DFT results

HSEsol gives Rb3As7 [Cm] a formation energy from the elements of -0.36 eV per atom.
HSE predicts that TiInO3 [P-31m] has a formation energy from the elements of -2.47 eV per atom.
r²SCAN gives Be3BrF5 [P1] a formation energy from the elements of -3.08 eV per atom.
r²SCAN predicts that NaSe [P-62m] has a formation energy from the elements of -0.98 eV per atom. In the lab, it shows a formation enthalpy of -194.2 kJ/mol.
r²SCAN gives CuAg2O2 [Immm] a formation energy from the elements of -0.36 eV per atom.
r²SCAN predicts that Rb2K2OsO4 [C2/m] has a formation energy from the elements of -1.44 eV per atom.
HSE gives V2CdO4 [I41/a] a formation energy from the elements of -2.32 eV per atom.
r2SCANh gives MgCd3(O2)4 [R-3] a formation energy from the elements of -0.94 eV per atom.
GGA-PBE gives CaUIr2 [R-3m] a formation energy from the elements of -0.38 eV per atom.
GGA-PBE gives AlLi8 [P-3m1] a formation energy from the elements of -0.04 eV per atom.
r²SCAN gives TiSrLi2O4 [Ama2] a formation energy from the elements of -2.88 eV per atom.
r2SCAN+rVV10 predicts that La3SbSe3 [R3c] has a formation energy from the elements of -2.12 eV per atom.
GGA-PBE gives RuSbS [P21/c] a formation energy from the elements of -0.45 eV per atom.
HSE gives inverse perovskite BaLiF3 a formation energy from the elements of -3.63 eV per atom.
GGA-PBE predicts that PtNiFe2 [P4/mmm] has a formation energy from the elements of -0.17 eV per atom.
GGA-PBE predicts that Al7Ce2Sb10 [P-4m2] has a formation energy from the elements of -0.33 eV per atom.
r2SCANh predicts that Ge(SO4)2 [P21/c] has a formation energy from the elements of -1.39 eV per atom.
r²SCAN gives RbMn2CuAs2 [P4/nmm] a formation energy from the elements of -0.42 eV per atom.
r²SCAN predicts that KCr5Te6Se2 [C2/m] has a formation energy from the elements of -0.68 eV per atom.
r²SCAN gives Cu2Mg5Gd [Immm] a formation energy from the elements of -0.07 eV per atom.
r2SCAN+rVV10 gives FrAt [Pm-3m] a formation energy from the elements of -1.56 eV per atom.
r²SCAN predicts that Sn2Co4ZrY [P4/mmm] has a formation energy from the elements of -0.32 eV per atom.
r²SCAN gives TiPdBe [Pnma] a formation energy from the elements of -0.46 eV per atom.
r²SCAN predicts that PbCdLi2 [Fm-3m] has a formation energy from the elements of -0.30 eV per atom.
r²SCAN gives WTaTlO6 [Imma] a formation energy from the elements of -2.44 eV per atom.
r²SCAN gives Sc4Li2Cs4S9 [P3m1] a formation energy from the elements of -1.85 eV per atom.
r²SCAN predicts that TiZr3O8 [I-42m] has a formation energy from the elements of -3.62 eV per atom.
r²SCAN gives CsZr2AsTe2 [P63/mmc] (no spin) a formation energy from the elements of -1.24 eV per atom.
r²SCAN gives Nd2O3 [Pmma] a formation energy from the elements of -3.59 eV per atom. As measured, Nd2O3 (P-3m1) has a formation enthalpy of -1808 kJ/mol, or -3.748 eV/atom (powder, 298 K, solution calorimetry).
r²SCAN gives In3U [Pm-3m] a formation energy from the elements of -0.31 eV per atom. In the lab, it shows a formation enthalpy of -63.7 kJ/mol (AuCu3 type, 298 K, dynamic differential calorimetry).
r2SCAN+rVV10 gives AuFeCs2Br6 [I4/mmm] a formation energy from the elements of -1.13 eV per atom.
r²SCAN predicts that AgTi2Si [P4/mmm] has a formation energy from the elements of -0.28 eV per atom.